GeSe (Pmn2$_1$, no. 31) was studied in r2SCANh, where its calculated smallest direct gap equals 1.167 eV. In the lab, GeSe (Pnma) shows a smallest direct gap of 1.15 eV (single crystal, room-temperature absorption). BaZnOSe (P6$_3$mc, no. 186) was studied in DFT-HSE06, where its calculated smallest direct gap equals 3.086 eV. HfGeO$_4$ (Cmmm, no. 65) (biaxial ε$_∥$ = +3%, (001) plane) was studied in rMS-RPBEl, where its calculated smallest direct gap equals 1.760 eV. Within r2SCAN+rVV10, LuMgNO (P4/mmm, no. 123) is found to have a calculated smallest direct gap of 1.237 eV. Within r2SCAN0, zircon-type HfSiO$_4$ (biaxial ε$_∥$ = +1%, (110) plane) is found to have a calculated smallest direct gap of 8.848 eV, a total energy per atom referenced to zero strain of 2.427 meV atom⁻¹ and a mean in-plane stress (negative in compression) of 3.636 GPa. NaLuS$_2$ (R$\bar{3}$m, no. 166) was studied in CAM-B3LYP, where its calculated smallest direct gap equals 7.283 eV. Within DFT-PBEsol, RbLaO$_2$ (P6$_3$/mmc, no. 194) is found to have a calculated smallest direct gap of 3.575 eV. B4 MgSe (biaxial ε$_∥$ = -2.4%, (10$\bar{1}$0) plane) was studied in GW (G0W0@r2SCAN), where its calculated smallest direct gap equals 4.503 eV. When unstrained MgSe (zincblende, F-43m) is measured, the band gap is 4.0 eV. Within DFT-HSE06, Mg$_2$CuGaSe$_4$ (I$\bar{4}$2m, no. 121) (+0.8% strain applied along the [110] axis) is found to have a calculated smallest direct gap of 2.201 eV. Within OFR2, CdHg$_4$Zn$_3$S$_8$ (P3m1, no. 156) is found to have a calculated smallest direct gap of 0.178 eV. Within DSH, Ca$_3$MgPSbI$_2$ (Pm, no. 6) (lattice parameters set to Ca$_3$MgPAsI$_2$ values) is found to have a calculated smallest direct gap of 1.702 eV. SrCuTeF (P4/nmm, no. 129) (+1.2% strain applied along the [100] axis) was studied in DFT-HSE06, where its calculated smallest direct gap equals 2.478 eV.